{"formula": "ZnCd2Se2Te", "sg": "#156", "xc": "DFT (r2SCAN)", "volume per atom [Å^3/atom]": 28.8}
{"formula": "MgBa5Te5S", "sg": "#8", "xc": "DFT (r2SCAN)", "ΔHf [eV atom⁻¹]": -1.90}
{"formula": "ReMoS4", "sg": "#187", "case": "at the lattice parameters of MoReSe4", "xc": "rev-vdW-DF2", "D(E) averaged from about 0.2 eV below to about 0.2 eV above EF [states/eV per atom]": 0.472}
{"formula": "Fe6NO", "sg": "R-3", "xc": "DFT (r2SCAN)", "magnetization M [μ_B/atom]": 2.19}
{"formula": "Ni3Ta", "sg": "#59", "case": "+1% uniaxial strain parallel to [100]", "xc": "SevenNet-l3i5 (machine-learned potential)", "volume per atom [Å^3/atom]": 12.4, "observed": "unstrained Ni3Ta (Pmmn): volume 12.34 Å³/atom (diffraction)"}
{"formula": "Mg2Au2Ca3Sb4", "sg": "#164", "xc": "SG4", "ΔHf [eV atom⁻¹]": -0.73}
{"formula": "Al3Ga2Sc3As8", "sg": "#35", "xc": "WC", "calculated bandgap energy [eV]": 0.56}
{"formula": "AlWMo4", "sg": "#12", "xc": "hybrid DFT (HSE06)", "calculated bandgap energy [eV]": 0.00}
{"formula": "Bi2InTe4", "sg": "#55", "xc": "DFT (PBEsol)", "ΔHf [eV atom⁻¹]": -0.14}
{"formula": "NbV2TiO8", "sg": "#10", "case": "at a pressure of 7.5 GPa", "xc": "DFT (r2SCAN)", "unit-cell parameter a [Å]": 4.567, "unit cell dimension b [Å]": 2.960, "lattice parameter c [Å]": 9.126, "D_calc [g/cm^3]": 4.989, "mean nearest-neighbour (NN) spacing [Å]": 1.928, "d_min(O–first shell) [Å]": 1.881}
{"formula": "HgB2C8N8", "sg": "#164", "case": "at the lattice parameters of ZnB2C8N8", "xc": "DD-r2SCANH", "calculated bandgap energy [eV]": 8.25}
{"formula": "GaHf2N", "sg": "#194", "xc": "DFT (PBEsol)", "D(E) averaged from about 0.2 eV below to about 0.2 eV above EF [states/eV per atom]": 0.290, "Voigt–Reuss–Hill shear modulus [GPa]": 108.3, "modulus of elasticity (Hill average) [GPa]": 268.5, "C11 [GPa]": 310.3, "C12 [GPa]": 94.12, "C13 [GPa]": 115.1}
{"formula": "Zn3CdTe4", "sg": "#121", "xc": "DFT (PBEsol)", "C33 [GPa]": 65.97, "C44 [GPa]": 28.14, "polycrystalline Poisson's ratio ν (Hill average)": 0.310, "longitudinal sound velocity vl (polycrystalline) [km s⁻¹]": 3.624, "shear sound speed (polycrystalline) [km s⁻¹]": 1.903, "ΘD (elastic) [K]": 205.2}
{"formula": "InTlNa2Cl4", "sg": "#74", "case": "at the lattice parameters of Na2TlInBr4", "xc": "hybrid DFT (HSE06)", "calculated direct gap Eg,dir [eV]": 4.077}
{"formula": "Ag4Au3Mg2", "sg": "#12", "case": "at a pressure of 10 GPa", "xc": "DFT (LDA)", "D(E) averaged from about 0.2 eV below to about 0.2 eV above EF [states/eV per atom]": 0.229}
{"formula": "InFeZr2", "sg": "#123", "xc": "PET-OMat-S (machine-learned potential)", "Voigt–Reuss–Hill shear modulus [GPa]": 26.33, "modulus of elasticity (Hill average) [GPa]": 72.81, "C11 [GPa]": 163.1, "C12 [GPa]": 73.94, "C13 [GPa]": 75.37, "C33 [GPa]": 156.9}
{"formula": "PtSrF6", "sg": "#225", "case": "biaxial ε∥ = +1.5%, (001) plane", "xc": "DFT (r2SCAN)", "calculated bandgap energy [eV]": 3.02}
{"formula": "NiSi", "sg": "Pmmn", "xc": "DFT (r2SCAN)", "ΔHf [eV atom⁻¹]": -0.42, "observed": "NiSi (Pnma): formation enthalpy -86.3 kJ/mol"}
{"formula": "HfGe7N8O4", "sg": "#44", "xc": "DFT (PBEsol)", "remark": "without LO-TO splitting", "ω_max(Γ) [cm⁻¹]": 996}
{"formula": "GaCu2AgTe4", "sg": "#42", "xc": "DFT (r2SCAN)", "volume per atom [Å^3/atom]": 27.5}
{"formula": "SrPdBr6", "sg": "R-3", "case": "-1% uniaxial strain along [1-100]", "xc": "DFT (PBEsol)", "volume per atom [Å^3/atom]": 29.2}
{"formula": "Ta5S8", "sg": "#12", "case": "biaxial ε∥ = +2.4%, (100) plane", "xc": "mBEEF", "calculated bandgap energy [eV]": 0.00}
{"formula": "MnCu14Sn", "sg": "P4/mmm", "case": "on the lattice of MnNi14Sn", "xc": "hybrid DFT (HSE06)", "calculated bandgap energy [eV]": 0.00}
{"formula": "Cu2ScLuO2Se2", "sg": "#99", "case": "at a pressure of 10 GPa", "xc": "LC-ωPBE", "calculated bandgap energy [eV]": 7.22}